Calculated properties

According to PBE, In substituting for Ga in GaAl3As4 (Pm) (1 in 4) has a substitution energy of 0.28 eV.
According to PBEsol, a thin (11-20)-oriented layer of Al4C2Si (roughly 7 angstroms thick, using the ordered phase's crystallographic axes, outermost silicon atoms replaced by tin) has an ionization potential of 4.14 eV.
According to PBEsol+D3, a Cl-for-O substitution in wurtzite ZnO (P63mc, #186) (1 of 18 replaced) has a computed widest gap near the Fermi level of 0.842 eV and a computed gap between filled and empty levels of 0.000 eV. In experiments on undoped ZnO (P63mc), the band gap is 3.3 eV (298 K).
At the HSE06@PBE level, a (100) slab of Sr4MgZnN4 (Cmmm, #65) (5.4 Å slab) shows an ionization potential of 3.71 eV.
At the PBE level, a neutral vacant Pd site (next to 2 Ge, 4 Pt and 4 Si) in Pd2Pt2GeSi3 (Pm, #6) (supercell of 32 atoms) shows a density of states within about 0.4 eV of the Fermi level of 0.283 states/eV per atom.
At the PBEsol level, a neutral B vacancy in FeNiB (Ima2) (24-atom cell, from the pure elements) shows a defect formation energy of 1.44 eV.
At the r²SCAN level, the (010) surface of GaAl3S6 (Cm) (5.4 Å film) shows a computed smallest direct gap of 2.222 eV.
At the PET-MAD-S 1.6 (machine-learned potential) level, a (001) slab of rocksalt VC (10.4 Å slab) shows a surface energy of 1.26 J/m². In experiments on VC (Fm-3m), the mean surface energy is 1.35 J/m².
According to LDA, neutral interstitial Zn in CdZnO2 (R3m, #160) (supercell size: 28 atoms, reference: pure elements) (remark: doubtful: it includes the strain energy of another functional's geometry) has a defect formation energy of 0.27 eV.
At the HSE06@PBE level, a (100) slab of Mg2Cd2HgTeSe4 (C2, #5) (9.7 Å slab) shows a computed smallest direct gap of 2.031 eV.
At the PBEsol level, a neutral Gd-on-Sc antisite defect in GdScFe4 (F-43m, #216) (supercell of 24 atoms) (remark: not the ground state) shows a mean outward shift of the defect site's first shell of neighbours of 0.029 Å and a largest shift of a host atom of 0.041 Å.
According to r2SCAN+D3(BJ)-ATM, an atomically thin sheet of PtSeTe (P3m1, #156) (2 layers thick) (remark: doubtful) has a work function of 4.14 eV.
At the r²SCAN level, S substituting for P (next to 3 Mo, 1 Ta and 2 W) in TaWMo2P4 (Amm2) (12.5% S) shows a density of states within about 0.4 eV of the Fermi level of 0.448 states/eV per atom.
According to LDA, a neutral vacant Pb site in Ag5Pb2O6 (P-31m, #162) (supercell of 26 atoms) (remark: doubtful) has a density of states within about 0.4 eV of the Fermi level of 0.426 states/eV per atom.
At the PBE level, InAlS3 (R3c, #161) (remark: without LO-TO splitting) shows a top optical phonon of 351 cm⁻¹.
At the r²SCAN level, SnGeSi4O12 (C222, #21) shows a mean electron mass of 0.80 electron masses.
At the MACE-MPA-0 (machine-learned potential) level, a (100) slab of costibite CoSbS (9.1 Å slab) shows a surface energy of 1.04 J/m².
At the SevenNet-0 (machine-learned potential) level, chalcopyrite AgGaSe2 shows a volume of 25.8 Å³ per atom. Experiment gives it a volume of 24.26 Å³/atom (diffraction).
According to PBEsol, Ga3AlIn2N6 (P31m) (remark: doubtful) has a mean electronic relative permittivity of 6.498 and a long-wavelength refractive index (mean over directions) of 2.549.
At the PBE level, ScAlN2 (C2/m, #12) shows a computed band gap of 0.92 eV.
At the PBEsol level, CdZn3S2O2 (Amm2, #38) shows a mean electron mass of 0.15 electron masses.
According to MACE-MPA-0 (machine-learned potential), ScInAl2O6 (R3) has a bulk modulus of 190 GPa.
At the PBEsol level, the (11-20) surface of hcp Ru (P63/mmc) (5.4 Å film) shows a density of states within about 0.2 eV of the Fermi level of 1.629 states/eV per atom.
According to rSCAN, a (110) slab of fluorite-type PtAl2 (Fm-3m, #225) (12.6 Å slab) has a work function of 4.63 eV.